(100) CoNiSi4 surface in P4/nmm, 7.5 Å slab by LDA → density of states within about 0.2 eV of the Fermi level 0.405 states/eV per atom
wurtzite HgTe in P63mc, (10-10) surface, 4.0 Å film by PBEsol → surface energy 0.15 J/m²
AlGaIn2O6 in R3, neutral indium antisite on the aluminum site (In(Al)), vs. pure elements, 40 atoms/cell by LDA (remark: doubtful: it includes the strain energy of another functional's geometry) → formation energy 3.39 eV
cuprite (dicopper oxide), fluorine-for-oxygen substitution (F(O)), substituted fraction x = 1/8 by PBEsol → substitution energy 1.41 eV
Nb2W3 in I4/mmm by LDA → density of states within about 0.4 eV of the Fermi level 0.556 states/eV per atom
MgHgS2 in P-4m2, Au substituting for Hg, 1 in 8 by r²SCAN+SOC (remark: doubtful: it includes the strain energy of another functional's geometry) → substitution energy 1.66 eV
Al2N6Sc3Y in C2 by PBEsol (remark: doubtful: it includes the strain energy of another functional's geometry) → formation energy -1.66 eV per atom
ordered PtGe0.5Si0.5 in Pmn2_1 by r2SCAN → formation energy -0.58 eV per atom
CdHgSTe in P3m1 by Stillinger-Weber (force field) → lowest optical phonon at the zone centre (negative if imaginary) 55.77 cm⁻¹
ordered AlSb0.4As0.6 in Cm by PET-MAD-S 1.6 (machine-learned potential) → bulk modulus 59 GPa
(100) Hf4N3 surface in I4/mmm, 9.0 Å slab by MACE-MPA-0 (machine-learned potential) → surface energy 1.62 J/m²
(010) CN3NbTi3 surface in Cm, 7.5 Å slab by PBEsol → work function 3.39 eV
rhombohedral bismuth iodide by PBE+D3(BJ) → computed smallest direct gap 2.373 eV; vs observed: smallest direct gap 1.96 eV (single crystal, spectroscopic ellipsometry)
Al2C4Ti3W3 in P-3m1 by r2SCAN (remark: doubtful: it includes the strain energy of another functional's geometry) → formation energy -0.41 eV per atom
breithauptite (nickel antimonide) by LDA → formation energy -0.19 eV per atom; vs observed: formation enthalpy -20 kcal/mol (298 K)
antifluorite Mg2Sn in Fm-3m, (111) surface, 11.8 Å film by r2SCAN → computed band gap 0.48 eV; vs observed: bulk Mg2Sn (antifluorite, Fm-3m): band gap 0.21 eV (298 K)
Se4SnZr in P2/m, two-dimensional structure, 1 monolayer by LDA → work function 6.06 eV
Sr2Co2O5 in P4/mmm by PBEsol → lattice constant a 5.428 Å, lattice constant c 3.647 Å
Fe2C in Pnnm, (001) surface, 5.6 Å film by PBE → magnetic moment 1.25 μB per atom
(110) Ag2CoSn surface in F-43m, 6.7 Å slab by PBEsol → density of states within about 0.2 eV of the Fermi level 0.982 states/eV per atom, spin polarisation near the Fermi level -58.10 %, largest spin moment on one atom 1.123 μB
AGS (AgGaS2), (110) thin film, film thickness ~8 Å, plane indexed on the ordered lattice, O replacing the outermost S atoms by PBE → ionization energy 5.59 eV
Ge2Si in P2_1/m, boron-for-silicon substitution (B(Si)), substituted fraction x = 1/8 by PET-OMat-S (machine-learned potential) → substitution energy 0.78 eV
Pb2S3SeSn2 in Fmm2 by PET-OMAD-S (machine-learned potential) → formation energy -0.50 eV per atom
Na4B2O5 in C2/c by PBE+D3(BJ) (remark: doubtful: it includes the strain energy of another functional's geometry) → formation energy -2.15 eV per atom